DFT results

SrCuNiAs2 [I-4m2] | MACE-MPA-0 (machine-learned potential) | E_f -0.58 eV per atom
Ag3Cu5O4 [Pm] | DFT (PBEsol) | lattice parameter along the a axis 4.502 Å | unit cell dimension b 6.373 Å | cell parameter along the c axis 6.012 Å | angle β between the conventional lattice vectors a and c 96.56 °
orthorhombic SnSe [No. 62], ultrathin sheet, 3 layers | optB86b-vdW | E_vac − E_CBM 3.77 eV [experimental value: SnSe (orthorhombic (GeS-type, Pnma)): electron affinity 4.03 eV ((100) face, photoemission plus optical absorption)]
gallium niobium oxide GaNbO4 [No. 119], (100) face, 7.6 Å film | DFT (PBE) | valence band maximum below the vacuum level 7.19 eV
lithium tantalum oxide Li5TaO5 [No. 12], Ta(i)[0], 33-atom cell, from the pure elements | DFT (r2SCAN) (remark: doubtful: it includes the strain energy of another functional's geometry) | defect formation energy 5.13 eV
SnPtS2Se2 [No. 12] | DFT (r2SCAN) (remark: doubtful: it includes the strain energy of another functional's geometry) | E_f -0.47 eV per atom
PbSe [Cmcm], sheet, 2 layers | DFT (LDA) | E_vac − E_CBM 3.56 eV [experimental value: PbSe (Fm-3m): electron affinity 4.2 eV]
lithium scandium sulfide LiScS2 [No. 156], Sc(Li)[0] (4-fold site), 36-atom cell, from the pure elements | SevenNet-l3i5+D3(BJ) (machine-learned potential) | defect formation energy 0.04 eV
titanium vanadium oxide TiV3O8 [No. 10], P(O) (site 3 of 4), 12.5% P | r2SCAN+rVV10 | average DOS within approximately ±0.4 eV of the Fermi level 0.326 states/eV per atom | spin polarization around the Fermi energy 85.32 % | M_tot per cell 4.013 Bohr magnetons | largest on-site spin moment 1.630 Bohr magnetons
full-Heusler Co2CrSi, (110) face, 4.0 Å film | BLYP | total magnetic moment per atom 0.63 μB/atom
BN [No. 187], ultrathin sheet, 2 layers | optB86b-vdW (remark: doubtful) | valence band maximum below the vacuum level 6.01 eV
Si3HfO8 [Pmmm] | DFT (PBEsol) (remark: doubtful) | theoretical electronic band gap 1.62 eV
hafnium cobalt nickel silicide HfCoNiSi2 [No. 119], Si(Ni)[0], 25-atom cell, from the pure elements | DFT (PBE) | defect formation energy 1.42 eV
NiTeSe [No. 156], (11-20) face, 5.6 Å film | DFT (PBEsol) | surface formation energy 0.77 J/m2
Al2PAs [No. 156], V(As)[0] (site 3 of 3), 48-atom cell | DFT (PBEsol) | average outward movement of the atoms coordinating the defect site -0.244 Å | largest atomic shift in the host crystal 0.369 Å
LiCd intermetallic [No. 227], (111) face, 11.2 Å film | PBE+D3(BJ) | average DOS within approximately ±0.2 eV of the Fermi level 0.334 states/eV per atom
ZrMoN2 [P-6m2], (11-20) surface, 8.9 Å film | DFT (PBE) | average DOS within approximately ±0.2 eV of the Fermi level 0.658 states/eV per atom
Fe2SeTe [No. 59], (100) face, 7.8 Å film | DFT (LDA) | E_vac − E_F 4.72 eV
Ga5As4Sb [No. 8], V(Ga)[0] (site 1 of 5), 30-atom cell | DFT (LDA) | average outward movement of the atoms coordinating the defect site -0.260 Å | largest atomic shift in the host crystal 0.321 Å
α-LiGaO2 [No. 166], (11-20) face, 7.3 Å film | WC | E_vac − E_CBM 3.33 eV
ZnCd2Se2Te [P3m1] | DFT (r2SCAN) | theoretical electronic band gap 1.02 eV
open-framework Si (Si24), (001) face, 12.8 Å film, hydrogen-capped | DFT (PBEsol) | valence band maximum below the vacuum level 4.41 eV
niobium sulfide NbS2, V(Nb)[0] in a sheet, 36-atom cell, S-rich | DFT (PBE) | defect formation energy 2.85 eV
Si3C2Ge [No. 20], (110) face, 4.5 Å film | DFT (PBE) | E_vac − E_CBM 4.21 eV